Simulation summary

PBEsol+D3(BJ) gives Al2PAs (space group Pmn21) (+2.4% uniaxial strain along [010], other dimensions held) a calculated electronic band gap of 1.4 eV.
HSE06 hybrid DFT predicts that a sheet of CrBiS4 (remark: doubtful: this k-mesh is coarse for a metal) has a work function φ of 6.8 eV.
MACE-MPA-0 (machine-learned potential) gives monoclinic ScHfFeGe2 (space group C2/m, no. 12) a bulk modulus B of 124 GPa.
rev-vdW-DF2 predicts that monoclinic Ta2Te3 (space group C2/m, no. 12) ((001) in-plane biaxial strain of +1%) has a volume of 27 A^3/atom. Measurements on unstrained Ta2Te3 (C2/m) find a volume of 25.83 Å³/atom (diffraction).
r2SCAN meta-GGA predicts that rhombohedral NaBiTi2O6 (NBT) (space group R3, no. 146) ((0001) in-plane biaxial strain of -1.2%) has a harmonic average of the effective mass of holes over crystal directions of 2.259 m0, an energy relative to the unstrained structure of 3.865 meV/atom and an average in-plane normal stress (+ tensile, − compressive) of -4.196 GPa.
DFT (PBEsol) gives monoclinic MgSnN2O8 (space group C2/m, no. 12) a calculated electronic band gap of 2.0 eV.
DFT (PBEsol) predicts that AlB2-type chromium diboride (space group P6/mmm, no. 191) has a lattice parameter along the a axis of 2.988 angstrom, a lattice constant c of 2.884 angstrom, a density of 5.483 g cm⁻³, an average nearest-neighbor distance ⟨dNN⟩ of 1.899 angstrom, a shortest B–neighbor distance in the first coordination shell of 1.725 angstrom and a maximum first-shell bond length around boron of 1.725 angstrom. In experiments on it, a = 2.973, c = 3.072 Å (powder, X-ray diffraction) and the density is 5.2 g/cm³ (ceramic, bulk density).
PET-OMat-S (machine-learned potential) predicts that D022 Pd3In has a volume of 16 A^3/atom.
WC gives orthorhombic In2GaP2As (space group Immm, no. 71) (external pressure of 15 GPa) a DOS within ~0.2 eV of EF of 0.460 states/eV per atom.
HSE06 hybrid DFT predicts that rhombohedral Pb3CdSnTe5 (space group R3m, no. 160) has a calculated smallest direct gap of 0.984 eV.
HSE06 hybrid DFT predicts that hexagonal MgSc2SnO6 (space group P-6m2, no. 187) has a calculated electronic band gap of 2.7 eV.
r2SCAN meta-GGA gives CrMoPt2Ni12 (space group Cmmm) (+3% shear strain between [001] and [010]) (remark: doubtful: the run may have ended in a false, metastable or unconverged electronic or spin state) a magnetization M of 0.4 μB per atom.
HSE06 hybrid DFT gives tetragonal Pd5PbGe (space group P4/mmm, no. 123) a DOS within ~0.2 eV of EF of 0.146 states/eV per atom, a Hill shear modulus of 54.54 GPa, a polycrystalline Young's modulus (Hill) of 145.9 GPa, a C11 of 202.8 GPa, a C12 of 144.0 GPa and a C13 of 109.6 GPa.
r²SCAN+D3(BJ) gives tetragonal IrSi4O10 (space group P4/ncc, no. 130) a magnetization M of 0.2 μB per atom.
r2SCAN meta-GGA predicts that orthorhombic Ni2In (space group Cmcm, no. 63) has a DOS within ~0.2 eV of EF of 0.688 states/eV per atom.
MS0 predicts that trigonal Nb3CrAl2B2 (space group P3m1, no. 156) has a volume of 14 A^3/atom.
rVV10 predicts that monoclinic C8H6N2S6 (space group P21/c, no. 14) (external pressure of 0.5 GPa) has a harmonic average of the effective mass of holes over crystal directions of 0.932 m0.
DFT (PBEsol) gives Sr2YO3 (space group P-3m1) (P-3m1 order with 17% unlike pairs) a polycrystalline transverse sound velocity of 3.508 km/s and a Debye temperature from elastic wave velocities of 465.0 K.
BLYP gives tetragonal CdTe (cadmium(II) telluride) (space group P42/mnm, no. 136) (+3.38% shear, axes [001] and [110]) a harmonic average of the effective mass of holes over crystal directions of 0.198 m0. Measurements on unstrained CdTe (zincblende, F-43m) find a hole mass of 0.63 m_e (300 K).
r2SCAN meta-GGA gives tetragonal WCr2PtP (space group P4/mmm, no. 123) a bulk modulus B of 125 GPa.
PET-OMat-S (machine-learned potential) gives hexagonal ZrPdSi (space group P-62m, no. 189) a Debye temperature from elastic wave velocities of 397.6 K.
r2SCAN meta-GGA predicts that tetragonal Ru3Co2 (space group I4/mmm, no. 139) (uniaxial ε_[001] = +2.4%, ε⊥ = 0) (remark: doubtful: it relaxed to a cell whose proportions differ from the given one's by over 8%) has a calculated electronic band gap of 0.0 eV.
SevenNet-0 (machine-learned potential) predicts that rhombohedral Ti3CrC4 (space group R-3m, no. 166) has a volume of 10 A^3/atom.
DFT (PBEsol) gives orthorhombic Pd3In2 (space group Fddd, no. 70) a DOS within ~0.2 eV of EF of 0.375 states/eV per atom.